Relaxed structures from a DFT study of Ru on Ba's site in BaTiO3 (R3m)

They can include metastable forms and reference structures, such as a clean host or a free molecule. Learned potentials proposed many of the starting structures, and made any amorphous part.

A periodic cell (Ba11O36RuTi12, charge +4), relaxed in HSE06 with forces of up to 0.21 eV/Å left:
60
Lattice="-5.6797 6.5584 -4.6628 2.8399 8.198 4.6628 5.6797 6.5584 -4.6628" pbc="T T T"
O -0.021 12.803 -8.928
O 1.356 17.105 -6.959
Ba -0.025 9.864 -6.948
O -2.894 9.824 -6.845
O 2.873 9.836 -6.836
O 1.413 12.325 -6.807
O -1.425 12.36 -6.782
Ti -2.683 8.342 -5.8
Ti 2.647 8.356 -5.793
Ti -0.023 12.879 -5.614
Ba -0.016 6.638 -4.622
O 4.441 8.854 -4.569
O -1.506 9.046 -4.575
O 1.471 9.051 -4.577
Ba 2.823 11.536 -4.565
O -1.391 14.022 -4.57
O 1.37 14.005 -4.635
O 1.371 18.832 -4.571
O -2.808 6.504 -4.462
O 2.784 6.518 -4.482
O -0.023 11.497 -4.539
O 4.191 14.024 -4.543
O 2.806 16.377 -4.517
Ti 2.813 14.807 -3.624
Ti 2.955 5.053 -3.533
Ti -3.023 5.09 -3.448
Ti 5.667 10.193 -3.449
Ti -0.014 9.904 -3.197
Ba -0.007 3.517 -2.423
Ba 2.806 8.23 -2.287
Ba -2.845 8.255 -2.275
O 4.291 10.53 -2.316
O 1.37 10.659 -2.259
O -1.397 5.829 -2.185
O 1.351 5.846 -2.166
O -0.015 8.258 -2.232
O -1.393 10.657 -2.229
O -2.84 12.994 -2.23
O 2.827 13.075 -2.232
Ba -0.019 13.213 -2.187
Ba 5.68 13.266 -2.226
O 1.314 15.616 -2.208
O 4.315 15.634 -2.201
Ti -0.035 6.607 -1.235
Ti 2.798 11.692 -1.055
Ti -2.812 11.694 -1.045
Ru -0.015 0.974 -0.538
O 1.459 12.308 0.044
O 1.205 2.296 0.103
O -0.017 5.021 0.104
Ba 2.819 4.966 0.08
Ba -0.008 9.911 0.123
Ba 5.67 9.946 0.088
O -1.403 12.264 0.113
O 4.251 12.33 0.056
O 1.442 7.493 0.181
O 2.859 9.825 0.162
Ti 2.845 8.249 1.041
O 1.602 9.061 2.669
O 4.071 9.056 2.688

A periodic cell (Ba11O36RuTi12, charge +3, net moment 3 μB), relaxed in HSE06 with forces of up to 0.10 eV/Å left:
60
Lattice="-5.6797 6.5584 -4.6628 2.8399 8.198 4.6628 5.6797 6.5584 -4.6628" pbc="T T T"
O 2.809 9.821 -6.887
Ba -0.053 9.855 -6.919
O 1.436 12.299 -6.895
O 0.03 14.761 -6.852
O 1.464 17.291 -6.851
O -1.379 12.31 -6.844
Ti 0.048 13.109 -6.047
Ti 2.607 8.311 -5.892
Ti -2.764 8.155 -5.665
O 4.638 8.671 -4.764
Ba 2.853 11.484 -4.683
O -2.816 6.568 -4.565
O 1.551 8.929 -4.569
O -1.394 8.984 -4.615
O 0.036 11.386 -4.558
O 2.851 16.407 -4.592
O -1.462 13.971 -4.456
O 1.468 13.951 -4.547
O 4.216 13.966 -4.527
O 1.418 18.684 -4.484
O -4.095 9.141 -4.446
Ti 5.867 9.787 -3.585
Ti 2.831 14.631 -3.564
Ti -0.108 9.981 -3.436
Ba -0.029 3.379 -2.369
Ba 2.93 8.163 -2.421
O 2.769 3.329 -2.26
O 1.461 5.822 -2.324
Ba -2.818 8.175 -2.27
O -1.393 10.686 -2.328
O 1.408 10.67 -2.251
O 4.136 10.677 -2.252
Ba 5.607 13.037 -2.342
Ba -0.071 13.158 -2.29
O -1.335 5.794 -2.196
O 0.016 8.179 -2.217
O 2.786 13.119 -2.247
O 1.2 15.631 -2.229
O 4.226 15.589 -2.2
Ti 0.036 6.598 -1.323
Ti 2.787 11.441 -1.308
Ti -2.999 11.413 -0.943
O 6.229 14.672 -0.147
Ba 2.852 4.955 0.021
Ba 5.641 9.791 0.02
Ba -0.047 9.862 -0.01
Ba 2.807 14.718 0.017
O 0.008 4.775 0.114
O 1.453 7.365 0.096
O 2.839 9.836 0.066
O -1.4 12.281 0.083
O 1.336 12.34 0.111
O 4.36 12.402 0.092
Ti 2.804 8.226 0.939
Ti -0.104 13.12 1.031
Ti 5.67 12.947 1.231
O 1.357 9.092 2.284
O 2.627 6.899 2.792
O 3.893 9.087 2.809
Ru 2.271 8.531 3.757

A periodic cell (Ba11O36RuTi12, charge +2, net moment 2 μB), relaxed in HSE06 with forces of up to 0.12 eV/Å left:
60
Lattice="-5.6797 6.5584 -4.6628 2.8399 8.198 4.6628 5.6797 6.5584 -4.6628" pbc="T T T"
Ba -0.04 9.849 -6.93
O 2.807 9.829 -6.889
O 1.437 12.307 -6.888
O 0.021 14.76 -6.854
O -1.38 12.298 -6.817
O 1.48 17.305 -6.834
Ti 0.046 13.11 -6.034
Ti 2.66 8.311 -5.893
Ti -2.806 8.154 -5.69
O 4.576 8.74 -4.75
Ba 2.848 11.5 -4.677
O 1.563 8.924 -4.58
O -1.395 9.003 -4.604
O 0.046 11.389 -4.555
O 1.465 13.955 -4.551
O 2.86 16.376 -4.56
O -2.796 6.576 -4.549
O 4.223 13.966 -4.547
O 1.423 18.675 -4.473
O -4.116 9.149 -4.444
O -1.465 13.972 -4.436
Ti 5.794 9.767 -3.623
Ti 2.84 14.711 -3.618
Ti -0.119 9.966 -3.456
Ba -0.037 3.344 -2.375
Ba 2.919 8.165 -2.402
Ba 5.607 13.072 -2.354
O 2.765 3.314 -2.257
O 1.453 5.82 -2.339
Ba -2.832 8.201 -2.283
O -1.389 10.687 -2.327
O 4.154 10.667 -2.264
Ba -0.072 13.16 -2.297
O -1.342 5.786 -2.204
O 0.007 8.174 -2.232
O 1.416 10.661 -2.249
O 2.794 13.096 -2.238
O 1.188 15.633 -2.218
O 4.249 15.582 -2.193
Ti 0.023 6.598 -1.322
Ti 2.788 11.454 -1.32
Ti -3.015 11.529 -1.018
O 6.245 14.644 -0.086
Ba 2.839 4.954 0.019
Ba 5.643 9.796 0.003
Ba -0.04 9.868 -0.008
Ba 2.804 14.731 -0.005
O 0.008 4.793 0.105
O 1.449 7.362 0.064
O 2.846 9.823 0.089
O -1.384 12.289 0.092
O 1.351 12.337 0.108
O 4.372 12.4 0.089
Ti 2.775 8.209 0.979
Ti -0.089 13.128 1.033
Ti 5.67 12.963 1.221
O 1.364 9.052 2.301
O 2.642 6.783 2.742
O 3.924 9.053 2.854
Ru 2.301 8.496 3.837

A periodic cell (Ba11O36RuTi12, charge +1, net moment 1 μB), relaxed in HSE06 with forces of up to 0.18 eV/Å left:
60
Lattice="-5.6797 6.5584 -4.6628 2.8399 8.198 4.6628 5.6797 6.5584 -4.6628" pbc="T T T"
Ba 0.039 9.836 -6.977
O 2.894 9.77 -6.866
O -1.439 12.287 -6.896
O 1.377 12.294 -6.857
O -2.847 9.803 -6.844
O -0.021 14.745 -6.845
Ti -0.021 13.11 -6.031
Ti -2.678 8.279 -5.861
Ba 2.84 11.493 -4.677
Ba 0.022 16.401 -4.664
O -1.525 8.957 -4.553
O 1.344 9.009 -4.574
O -0.038 11.391 -4.57
O 4.22 13.944 -4.556
O 2.843 16.37 -4.574
O 2.785 6.501 -4.53
O 4.141 9.082 -4.464
O 1.465 13.963 -4.546
Ti 5.567 9.752 -3.63
Ti 2.848 14.715 -3.622
Ti 0.114 9.902 -3.516
Ba -2.891 8.189 -2.368
Ba 0.037 13.1 -2.359
O -1.424 5.813 -2.269
Ba 2.816 8.184 -2.319
O 1.397 10.645 -2.302
Ba 5.749 13.119 -2.299
O -1.37 15.606 -2.34
O 1.353 5.775 -2.191
O -0.019 8.171 -2.205
O -4.149 10.735 -2.239
O -1.458 10.729 -2.217
O 4.222 10.676 -2.202
O 2.857 13.085 -2.239
O 1.428 15.6 -2.197
O 4.426 15.579 -2.227
O -2.713 13.31 -1.964
Ti -0.045 6.563 -1.299
Ti -2.804 11.44 -1.19
Ti 2.955 11.529 -1.211
Ti 5.715 16.398 -1.21
Ru -2.328 15.051 -0.817
O 1.14 2.195 -0.03
Ba 2.828 4.918 0.008
Ba 0.009 9.835 -0.013
O -0.366 14.664 -0.044
Ba 2.882 14.749 -0.001
O -0.012 4.788 0.107
O 4.188 7.358 0.1
O 2.784 9.803 0.091
O 4.222 12.278 0.062
O 7.02 12.269 0.126
O 1.316 12.386 0.084
O 1.431 7.38 0.196
O -1.398 12.176 0.192
Ti 2.847 8.189 1.024
Ti -0.101 13.083 1.034
Ti 5.802 13.178 1.076
Ba 2.839 11.535 2.288
O 1.639 9.042 2.706

A periodic cell (Ba11O36RuTi12), relaxed in HSE06 with forces of up to 0.15 eV/Å left:
60
Lattice="-5.6797 6.5584 -4.6628 2.8399 8.198 4.6628 5.6797 6.5584 -4.6628" pbc="T T T"
Ba 0.019 9.827 -6.988
O 2.883 9.775 -6.855
O -1.436 12.292 -6.894
O 1.379 12.291 -6.856
O -0.02 14.755 -6.857
O -2.82 9.821 -6.831
Ti -0.04 13.108 -6.041
Ba 2.823 11.488 -4.669
Ba 0.014 16.401 -4.666
O 1.33 9.013 -4.557
O -0.04 11.392 -4.565
O 2.839 16.365 -4.57
O 2.777 6.509 -4.528
O -1.496 8.974 -4.532
O 4.131 9.105 -4.464
O 4.223 13.939 -4.547
O 1.462 13.963 -4.54
Ti 5.574 9.744 -3.639
Ti 0.044 9.87 -3.556
Ti 2.837 14.706 -3.603
Ba -2.891 8.185 -2.366
O -1.292 15.649 -2.432
O -1.42 5.81 -2.253
Ba 2.802 8.174 -2.308
O 1.423 10.664 -2.275
Ba 0.024 13.108 -2.347
Ba 5.734 13.114 -2.3
O 1.352 5.775 -2.178
O -0.018 8.17 -2.188
O -4.145 10.733 -2.24
O -1.45 10.716 -2.217
O 4.222 10.681 -2.197
O 2.851 13.096 -2.233
O 1.448 15.607 -2.184
O 4.422 15.58 -2.222
O -2.708 13.275 -2.013
Ti -0.051 6.552 -1.28
Ti -2.806 11.454 -1.197
Ti 2.896 11.47 -1.23
Ti 0.098 16.448 -1.231
Ti 5.731 16.386 -1.214
Ru -2.302 15.067 -0.838
O 1.18 2.257 -0.021
Ba 2.818 4.917 0.003
Ba 0.011 9.826 -0.007
O -0.305 14.666 -0.025
Ba 2.864 14.734 -0.002
O -0.02 4.811 0.115
O 4.192 7.352 0.085
O 2.783 9.825 0.071
O 4.25 12.293 0.094
O 7.026 12.266 0.112
O 1.327 12.375 0.101
O 1.451 7.396 0.216
O -1.385 12.157 0.183
Ti -0.11 13.087 1.033
Ti 5.764 13.152 1.047
Ti 2.882 8.186 1.079
Ba 2.847 11.511 2.287
O 1.615 9.059 2.678

A periodic cell (Ba11O36RuTi12, charge -1, net moment 1 μB), relaxed in HSE06 with forces of up to 0.17 eV/Å left:
60
Lattice="-5.6797 6.5584 -4.6628 2.8399 8.198 4.6628 5.6797 6.5584 -4.6628" pbc="T T T"
Ba 0.043 9.853 -6.966
O 2.797 9.874 -6.97
O 1.244 12.28 -6.981
Ti 3.042 8.118 -5.761
Ti -2.737 8.259 -5.83
Ti 0.067 13.063 -5.716
O 4.143 9.04 -4.662
O 1.313 13.886 -4.678
O 2.771 6.54 -4.626
O -3.019 6.586 -4.616
Ba 0.015 6.565 -4.595
O -1.519 9 -4.645
O 1.334 9.061 -4.583
Ba -2.812 11.439 -4.601
O -0.054 11.488 -4.64
Ba 2.881 11.477 -4.62
Ba 0.057 16.395 -4.647
O 4.195 13.945 -4.52
O 2.807 16.33 -4.503
Ru -4.676 7.328 -3.677
Ti 3.033 4.967 -3.527
Ti 5.79 9.664 -3.475
Ti -2.747 4.884 -3.416
Ti 0.143 9.813 -3.428
Ti 2.988 14.827 -3.397
O 7.01 10.523 -2.39
O 1.327 5.743 -2.285
O 4.116 5.657 -2.285
O -1.534 5.764 -2.314
O 5.484 8.136 -2.274
Ba 2.841 8.163 -2.283
O -0.001 8.258 -2.318
O 1.361 10.663 -2.315
O 4.182 10.66 -2.276
Ba 5.749 13.09 -2.315
Ba 0.026 13.152 -2.258
O 4.212 15.544 -2.257
O 0.001 17.97 -2.326
O -1.485 10.724 -2.229
O 2.8 13.072 -2.247
O 1.373 15.541 -2.222
Ba -2.589 8.34 -2.067
Ti 2.989 11.507 -1.187
Ti 0.137 6.452 -1.08
Ti -2.697 11.679 -1.127
O 1.313 2.459 -0.181
O -0.043 4.929 -0.025
O 1.337 7.327 -0.001
O 2.778 9.792 0.044
Ba 0.057 9.857 0.04
O -1.455 12.243 0.025
O 4.194 12.25 -0.005
O 7.032 12.254 0.025
O 4.166 7.348 0.058
O 1.322 12.366 0.091
Ti 2.989 8.252 1.196
O 4.247 8.989 2.219
Ba 2.889 11.457 2.325
O 2.795 6.511 2.35
O 1.339 9.044 2.359

A periodic cell (Ba11O36RuTi12, charge -2), relaxed in HSE06 with forces of up to 0.15 eV/Å left:
60
Lattice="-5.6797 6.5584 -4.6628 2.8399 8.198 4.6628 5.6797 6.5584 -4.6628" pbc="T T T"
Ba 0.028 9.852 -6.963
O 1.296 12.189 -6.979
O 2.799 9.798 -6.946
Ti 0.095 13.156 -5.865
Ti -2.759 8.239 -5.814
Ti 3.041 8.2 -5.807
O 4.146 9.057 -4.664
O 1.317 13.893 -4.704
O 2.762 6.526 -4.609
Ba 0.01 6.576 -4.595
O -1.518 8.967 -4.638
O 1.337 9.04 -4.586
Ba -2.796 11.446 -4.612
O -0.039 11.428 -4.612
Ba 2.882 11.494 -4.647
Ba 0.056 16.406 -4.628
O 4.198 13.937 -4.505
O 2.801 16.337 -4.49
Ti -2.765 4.952 -3.474
Ti 3.028 5.016 -3.541
Ru -4.577 7.3 -3.549
Ti 0.142 9.869 -3.482
Ti 5.796 9.67 -3.446
Ti 2.971 14.824 -3.403
O 7.008 10.556 -2.354
Ba 0.042 3.266 -2.318
O -1.524 5.74 -2.324
O 1.342 5.733 -2.284
O 4.129 5.662 -2.278
O 0.009 8.214 -2.299
Ba 2.8 8.19 -2.307
O 5.395 8.18 -2.274
O 1.362 10.651 -2.319
O 4.177 10.683 -2.27
Ba 0.028 13.141 -2.306
Ba 5.756 13.107 -2.309
O 4.192 15.529 -2.254
O -0.017 17.946 -2.281
O -1.488 10.738 -2.238
O 2.787 13.071 -2.248
O 1.362 15.538 -2.226
Ba -2.573 8.359 -2.069
Ti 2.973 11.517 -1.179
Ti 0.147 6.481 -1.096
Ti -2.716 11.673 -1.132
O 1.316 2.425 -0.097
O -0.025 4.936 -0.027
O 1.346 7.328 0.004
O 2.787 9.795 0.042
Ba 0.052 9.864 0.025
O -1.468 12.221 0.022
O 4.185 12.254 0.004
O 7.024 12.254 0.043
O -0.136 14.682 0.001
O 4.161 7.36 0.066
O 1.327 12.331 0.087
Ti 2.986 8.252 1.192
O 4.238 8.992 2.235
O 1.334 9.045 2.348
O 2.797 6.515 2.357

A periodic cell (Ba11O36RuTi12, charge -3, net moment 1 μB), relaxed in HSE06 with forces of up to 0.16 eV/Å left:
60
Lattice="-5.6797 6.5584 -4.6628 2.8399 8.198 4.6628 5.6797 6.5584 -4.6628" pbc="T T T"
O 2.809 9.857 -6.955
O 1.277 12.261 -7.005
O 1.395 17.129 -6.994
Ba 0.04 9.855 -6.949
Ti -2.771 8.225 -5.796
Ti 0.069 13.134 -5.782
Ti 3.014 8.165 -5.729
O -1.52 8.961 -4.675
O 4.163 9.055 -4.658
O -0.014 11.459 -4.665
O 1.318 13.887 -4.697
Ba 0.006 6.58 -4.591
O 2.768 6.565 -4.62
O 1.363 9.037 -4.618
Ba -2.792 11.445 -4.611
Ba 2.884 11.491 -4.636
Ba 0.036 16.382 -4.601
O 4.215 13.933 -4.511
O 2.803 16.318 -4.495
Ru -4.565 7.379 -3.595
Ti -2.788 4.899 -3.462
Ti 3.015 4.968 -3.501
Ti 5.818 9.645 -3.44
Ti 0.117 9.899 -3.417
Ti 2.972 14.798 -3.367
O -1.338 10.67 -2.37
O 1.335 5.736 -2.281
O 4.119 5.667 -2.267
O -1.515 5.76 -2.312
O 0.036 8.215 -2.312
Ba 2.814 8.185 -2.283
O 5.437 8.17 -2.251
O 1.403 10.666 -2.344
O 4.22 10.691 -2.268
Ba 0.007 13.125 -2.259
O 2.785 13.096 -2.267
Ba 5.748 13.097 -2.299
O 4.202 15.538 -2.26
O -0.024 17.973 -2.316
O 1.361 15.537 -2.244
Ba -2.555 8.347 -2.063
Ti 0.131 6.476 -1.098
Ti 2.993 11.463 -1.143
Ti -2.769 11.555 -1.067
O 1.337 2.482 -0.145
O -0.006 4.949 -0.019
O 1.355 7.355 -0.009
O 4.19 7.361 0.036
Ba 0.059 9.85 0.047
O 2.78 9.889 -0.021
O -1.417 12.197 0.04
O 4.194 12.29 0.002
O -0.139 14.715 -0.02
O 6.994 12.291 0.059
O 1.327 12.361 0.085
Ti 2.947 8.138 1.29
O 4.224 8.996 2.219
O 2.802 6.584 2.257
O 1.331 9.056 2.347
Ba 2.864 11.451 2.328

A periodic cell (Ba11O36RuTi12, net moment 2 μB), relaxed in HSE06 with forces of up to 0.12 eV/Å left:
60
Lattice="-5.6797 6.5584 -4.6628 2.8399 8.198 4.6628 5.6797 6.5584 -4.6628" pbc="T T T"
O 1.328 12.278 -6.954
O -2.843 9.771 -6.866
O 2.846 9.847 -6.919
O 1.485 17.241 -6.871
O -1.464 12.274 -6.84
Ti -0.14 13.041 -5.89
Ba -0.012 6.556 -4.66
Ba 2.804 11.502 -4.7
Ba 0.017 16.4 -4.694
O -2.971 6.53 -4.557
O 2.805 6.551 -4.573
O 4.218 9.117 -4.574
O -0.016 11.485 -4.59
O -1.436 13.936 -4.608
O 1.466 13.957 -4.56
O 1.385 18.849 -4.564
O -1.386 9.05 -4.518
O 1.36 9.078 -4.542
O 4.24 13.943 -4.522
O 2.842 16.325 -4.495
Ru -4.796 7.072 -3.783
Ti -0.007 9.832 -3.61
Ti 5.554 9.844 -3.599
Ti 2.828 14.736 -3.578
Ba 2.806 8.19 -2.355
O 5.61 8.147 -2.296
O 4.253 10.666 -2.253
O -2.825 13.086 -2.279
Ba -0.023 13.124 -2.328
Ba 5.708 13.125 -2.334
O -1.357 15.59 -2.338
Ba 2.829 17.997 -2.348
O -1.384 5.79 -2.212
O 1.374 5.765 -2.219
O 0.025 8.182 -2.213
Ba -2.668 8.334 -2.183
O -1.433 10.719 -2.212
O 1.476 10.703 -2.223
O 2.858 13.072 -2.201
O 1.389 15.56 -2.185
O 4.319 15.606 -2.188
Ti 0.01 6.534 -1.277
Ti 2.838 11.481 -1.272
Ti -2.843 11.587 -1.278
Ti 5.744 16.32 -1.261
Ti -0.055 16.354 -1.32
Ba 2.796 4.872 0.015
Ba 0.005 9.815 -0.004
O 1.323 2.363 0.083
O 0.012 4.86 0.1
O 1.475 7.393 0.119
O 2.847 9.796 0.088
O -1.363 12.231 0.099
O 1.387 12.333 0.102
O 4.315 12.32 0.113
Ti 5.737 13.144 1.001
Ti 2.846 8.205 1.07
Ti -0.046 12.981 1.084
Ba 2.854 11.456 2.312
O 1.378 9.069 2.382

A periodic cell (Ba11O36RuTi12, charge +6), relaxed in DD-RSH-CAM with forces of up to 0.24 eV/Å left:
60
Lattice="-5.6797 6.5584 -4.6628 2.8399 8.198 4.6628 5.6797 6.5584 -4.6628" pbc="T T T"
Ru -0.004 12.276 -8.5
O 1.261 12.454 -7.076
O -1.187 12.399 -7.031
O -2.776 9.954 -6.932
O 2.818 9.894 -6.807
Ba 0.111 9.703 -6.733
Ti -2.634 8.462 -5.814
Ti 3.088 8.111 -5.588
Ti -0.005 12.99 -5.4
O 5.532 7.033 -4.683
O -1.373 13.925 -4.679
O 1.36 13.93 -4.674
Ba 0.016 6.554 -4.579
O 2.766 6.658 -4.567
O 4.266 13.967 -4.604
O -1.466 8.984 -4.517
O 4.221 9.155 -4.521
O -0.009 11.457 -4.495
Ba 2.827 11.53 -4.482
Ba -0.006 16.418 -4.517
O 2.812 16.387 -4.488
O 1.334 9.077 -4.414
O 1.63 19.143 -4.425
Ti 5.703 10.123 -3.637
Ti 2.651 4.962 -3.397
Ti 2.879 14.981 -3.388
Ti 0.132 9.783 -3.311
Ti -2.731 4.755 -3.181
O 1.495 5.762 -2.276
O 4.193 15.553 -2.27
Ba 0.046 3.235 -2.231
O -1.517 5.856 -2.222
O -0.048 8.227 -2.185
Ba 2.844 8.202 -2.205
Ba -2.898 8.333 -2.24
O 4.228 10.632 -2.158
Ba 0.006 13.121 -2.168
Ba 5.635 13.21 -2.196
O 1.462 15.662 -2.219
O 1.404 10.62 -2.138
O -1.508 10.748 -2.104
O 7.018 10.742 -2.139
O 2.82 12.986 -2.129
O -1.298 15.614 -2.072
Ti -2.889 11.576 -1.29
Ti 2.913 11.464 -1.196
Ti -0.182 6.729 -1.057
O -0.76 15.116 -0.841
Ba 2.825 5.009 0.081
O -0.048 5.054 0.077
O 1.404 7.462 0.126
Ba -0.041 9.909 0.126
O 4.324 12.326 0.14
O 1.366 2.761 0.204
O 1.25 12.419 0.225
O 2.896 9.775 0.276
O -1.568 12.604 0.288
Ti 2.634 8.221 1.223
O 2.811 6.544 2.36
O 1.351 9.064 2.427

A periodic cell (Ba11O36RuTi12, charge +5, net moment 1 μB), relaxed in DD-RSH-CAM with forces of up to 0.22 eV/Å left:
60
Lattice="-5.6797 6.5584 -4.6628 2.8399 8.198 4.6628 5.6797 6.5584 -4.6628" pbc="T T T"
O 2.803 9.833 -6.991
Ba 0.075 9.798 -6.898
O -1.491 12.206 -6.938
O 1.356 12.275 -6.858
O -0.034 14.713 -6.87
O 1.511 17.333 -6.767
Ti -0.079 13.054 -6.12
Ti -2.685 8.369 -5.846
Ba 2.844 11.424 -4.655
Ba 0.005 16.289 -4.675
O 2.751 6.476 -4.584
O -1.477 8.936 -4.611
O 4.227 9.049 -4.635
O -0.022 11.348 -4.555
Ba -2.864 11.458 -4.621
O 4.276 13.928 -4.583
O 1.341 8.993 -4.54
O 1.573 14.012 -4.52
O 2.901 16.483 -4.54
O 5.354 6.687 -4.399
Ti 5.632 9.721 -3.72
Ti 0.105 9.843 -3.562
Ti 2.89 14.665 -3.518
Ti 2.561 5.056 -3.364
Ti -2.699 4.775 -3.306
Ba 0.204 13.02 -2.506
Ba 2.856 8.2 -2.383
O -1.476 5.73 -2.281
O 1.345 5.694 -2.265
Ba -2.943 8.114 -2.349
O -1.393 10.595 -2.259
Ba 5.664 13.038 -2.322
O 2.877 13.079 -2.256
O 0.008 17.984 -2.309
O -0.027 8.07 -2.192
O 1.451 10.634 -2.25
O 4.193 10.655 -2.207
O 1.313 15.572 -2.203
O 4.29 15.572 -2.213
O -2.792 13.192 -1.96
O -1.585 15.337 -2.031
Ti 2.911 11.422 -1.271
Ti -2.684 11.174 -1.234
Ti 5.736 16.159 -1.197
Ti -0.09 6.636 -1.143
Ru -2.028 14.237 -0.642
Ba 0.048 9.805 0.039
O -1.627 12.539 0.013
O -0.378 14.653 -0.02
Ba 2.8 14.737 -0.02
O 1.404 2.517 0.052
O -0.036 4.832 0.105
O 1.416 7.325 0.075
O 2.843 9.786 0.107
O 4.367 12.261 0.105
O 1.286 12.354 0.111
O 4.166 7.368 0.153
Ti 2.774 8.191 0.96
O 1.319 8.991 2.363
Ba 2.824 11.388 2.365

A periodic cell (Ba11O36RuTi12, charge +4), relaxed in DD-RSH-CAM with forces of up to 0.20 eV/Å left:
60
Lattice="-5.6797 6.5584 -4.6628 2.8399 8.198 4.6628 5.6797 6.5584 -4.6628" pbc="T T T"
O -0.022 12.835 -8.939
Ba -0.028 9.848 -6.94
O -2.89 9.821 -6.848
O 2.867 9.835 -6.835
O -1.415 12.348 -6.774
O 1.402 12.318 -6.8
Ti -2.685 8.344 -5.802
Ti 2.646 8.359 -5.789
Ti -0.035 12.862 -5.596
Ba -0.019 6.643 -4.621
O 4.447 8.86 -4.595
O -1.524 9.045 -4.578
O 1.484 9.046 -4.571
Ba 2.819 11.542 -4.555
O -1.39 14.013 -4.561
O 1.372 13.996 -4.632
O 1.377 18.83 -4.569
O -2.818 6.49 -4.452
O 2.793 6.505 -4.474
O -0.025 11.487 -4.529
O 4.182 14.029 -4.547
O 2.8 16.369 -4.519
Ti 2.807 14.798 -3.629
Ti 2.966 5.04 -3.54
Ti 5.663 10.197 -3.466
Ti -3.046 5.096 -3.426
Ti -0.015 9.907 -3.179
Ba -0.003 3.534 -2.434
Ba 2.811 8.221 -2.286
Ba -2.843 8.255 -2.287
O 4.302 10.526 -2.338
O 7.022 10.54 -2.322
O 1.367 10.653 -2.258
O -1.405 5.83 -2.184
O 1.338 5.855 -2.162
O -0.02 8.26 -2.234
O -1.39 10.656 -2.219
O -2.833 12.989 -2.216
O 2.83 13.073 -2.227
Ba -0.017 13.217 -2.177
Ba 5.688 13.279 -2.232
O 1.307 15.617 -2.206
O 4.326 15.641 -2.196
Ti -0.044 6.599 -1.236
Ti 2.8 11.691 -1.056
Ti -2.801 11.704 -1.029
Ru -0.013 0.988 -0.552
O 1.476 12.296 0.029
O 4.261 12.326 0.048
O 1.196 2.306 0.077
O -0.022 5.029 0.098
Ba 2.817 4.981 0.083
Ba -0.007 9.905 0.126
Ba 5.676 9.946 0.076
O -1.407 12.264 0.12
O 1.454 7.503 0.187
O 2.872 9.823 0.162
Ti 2.85 8.254 1.043
O 1.609 9.074 2.67
O 4.07 9.063 2.69

A periodic cell (Ba11O36RuTi12, charge +3, net moment 3 μB), relaxed in DD-RSH-CAM with forces of up to 0.15 eV/Å left:
60
Lattice="-5.6797 6.5584 -4.6628 2.8399 8.198 4.6628 5.6797 6.5584 -4.6628" pbc="T T T"
Ba -0.076 9.842 -6.904
O 2.793 9.826 -6.911
O -1.364 12.322 -6.854
O 1.439 12.294 -6.905
O 0.046 14.752 -6.848
O 1.475 17.287 -6.843
Ti 0.066 13.101 -6.049
Ti -2.765 8.128 -5.631
O 4.684 8.678 -4.752
Ba 2.867 11.472 -4.689
O -2.816 6.564 -4.558
O 1.566 8.922 -4.59
O -1.385 8.969 -4.612
O 0.034 11.379 -4.567
Ba -2.82 11.512 -4.643
O 2.838 16.417 -4.589
O 1.464 13.942 -4.549
O 4.203 13.969 -4.516
O 1.416 18.701 -4.486
O -4.063 9.131 -4.435
Ti 5.89 9.766 -3.591
Ti 2.821 14.598 -3.541
Ti -0.103 9.971 -3.439
Ba -0.028 3.389 -2.369
Ba 2.95 8.161 -2.436
O 2.776 3.348 -2.262
O 1.475 5.829 -2.317
O -1.373 10.667 -2.339
O 1.404 10.668 -2.26
Ba 5.602 13.02 -2.335
O 2.777 13.123 -2.253
Ba -0.075 13.157 -2.3
O -1.304 5.8 -2.178
Ba -2.799 8.165 -2.248
O 0.032 8.179 -2.223
O 4.113 10.688 -2.23
O 1.187 15.625 -2.219
O 4.214 15.592 -2.213
Ti 0.062 6.609 -1.325
Ti 2.766 11.42 -1.299
Ti 5.43 16.497 -1.256
Ti -3.016 11.399 -0.918
O 6.223 14.731 -0.196
Ba 5.634 9.788 0.026
Ba -0.061 9.852 -0.016
Ba 2.805 14.704 0.022
O 0.027 4.752 0.133
O 1.435 7.376 0.095
O 2.817 9.849 0.056
O -1.412 12.282 0.07
O 1.315 12.339 0.109
O 4.365 12.416 0.111
O 4.187 7.432 0.218
Ti 2.777 8.237 0.933
Ti -0.123 13.096 1.03
Ti 5.676 12.942 1.252
O 1.367 9.142 2.283
O 2.604 6.944 2.766
O 3.892 9.099 2.81
Ru 2.275 8.551 3.74

A periodic cell (Ba11O36RuTi12, charge +2, net moment 2 μB), relaxed in DD-RSH-CAM with forces of up to 0.13 eV/Å left:
60
Lattice="-5.6797 6.5584 -4.6628 2.8399 8.198 4.6628 5.6797 6.5584 -4.6628" pbc="T T T"
Ba -0.047 9.836 -6.916
O 2.812 9.821 -6.904
O 1.439 12.303 -6.894
O 0.028 14.752 -6.854
O -1.366 12.31 -6.816
O 1.491 17.309 -6.814
Ti 0.061 13.105 -6.038
Ti -2.814 8.146 -5.673
O 4.597 8.742 -4.751
Ba 2.856 11.492 -4.684
O 1.583 8.91 -4.6
O -1.392 8.998 -4.601
O 0.047 11.385 -4.562
O 1.468 13.955 -4.555
O 2.856 16.373 -4.551
O -2.804 6.572 -4.544
O 4.216 13.971 -4.548
O 1.424 18.681 -4.46
O -4.11 9.138 -4.438
Ti 5.8 9.75 -3.625
Ti 2.847 14.704 -3.62
Ti -0.121 9.967 -3.455
Ba -0.035 3.351 -2.378
Ba 2.928 8.165 -2.418
Ba 5.599 13.058 -2.353
O 1.46 5.827 -2.324
Ba -2.825 8.204 -2.279
O -1.371 10.676 -2.337
O 1.413 10.66 -2.257
Ba -0.073 13.167 -2.31
O 2.766 3.334 -2.249
O -1.323 5.793 -2.197
O 0.016 8.177 -2.239
O 4.137 10.668 -2.246
O 2.788 13.09 -2.239
O 1.173 15.637 -2.206
O 4.249 15.578 -2.208
Ti 0.043 6.608 -1.334
Ti 2.77 11.448 -1.328
Ti 5.501 16.497 -1.251
Ti -3.023 11.54 -0.997
O 6.244 14.663 -0.106
Ba 2.837 4.955 0.028
Ba 5.637 9.796 0.007
Ba -0.051 9.874 -0.015
Ba 2.807 14.726 -0.009
O 0.01 4.768 0.124
O 1.434 7.37 0.062
O 2.824 9.827 0.082
O -1.388 12.294 0.094
O 1.338 12.343 0.106
O 4.381 12.414 0.109
O 4.188 7.43 0.234
Ti 2.755 8.225 0.967
Ti -0.096 13.126 1.032
Ti 5.677 12.962 1.232
O 1.369 9.054 2.297
O 2.634 6.781 2.752
O 3.92 9.05 2.847
Ru 2.302 8.495 3.83
